Calculated properties

tetragonal Zr2SnAsTe2 [P-4m2] was studied in HSE06+D3(BJ) (remark: without LO-TO splitting), where its top optical phonon equals 244 cm⁻¹.
monoclinic CdHgZn3S3Te2 [Cm] was studied in DFT-r2SCAN, where its energy of formation equals -0.63 eV per atom.
Within DFT-r2SCAN, AgSO4 [P-1] (+3% biaxial strain in the (010) plane) is found to have a density of states within about 0.4 eV of the Fermi level of 0.311 states/eV per atom, an energy relative to the unstrained cell of 2.647 meV/atom and a mean in-plane stress, positive in tension of 1.002 GPa.
Cr3Ge [Pm-3n] (-3% biaxial strain in the (001) plane, other dimensions held) was studied in PET-OMAD-S (machine-learned potential), where its lowest optical phonon at the zone centre (negative if imaginary) equals 167.6 cm⁻¹.
tetragonal Sr4GeTe5 [I4/mmm] was studied in optB86b-vdW, where its computed band gap equals 1.06 eV.
La2AgMg [Amm2] was studied in DFT-r2SCAN (remark: doubtful), where its density of states within about 0.2 eV of the Fermi level equals 0.870 states/eV per atom.
Within rVV10, monoclinic ordered GaI0.5Br0.5 [C2/m] is found to have an energy of formation of -0.67 eV per atom.
Experimentally, unstrained Ti (P63/mmc) has a volume of 17.66 Å³/atom (diffraction). Within spline MEAM (force field), alpha-Ti [P6_3/mmc] (-2% uniaxial deformation along [0001]) is found to have a volume of 17.2 Å³ per atom.
Within PBEsol+DMFT, HfMo3C2N2 [P3m1] is found to have a largest lasting moment of a d shell in the paramagnet of 0.088 μB, a largest instantaneous moment of a d shell of 1.734 μB and a mass enhancement of the quasiparticles of 1.095.
hexagonal Hf2SiN [P6_3/mmc] was studied in HSE12s+SOC, where its volume equals 14.7 Å³ per atom.
tetragonal LaZn4 [I4/mmm] (cell parameters taken from LaAu4) was studied in DFT-PBEsol, where its resistivity times mean free path, ρλ (along c) equals 16.14 10⁻¹⁶ Ω m².
NaGeSb [P63mc] (+2% biaxial strain in the (0001) plane, other dimensions held) was studied in vdW-DF3-opt2, where its energy relative to the unstrained cell equals 5.447 meV/atom and its mean in-plane stress, positive in tension equals 1.539 GPa.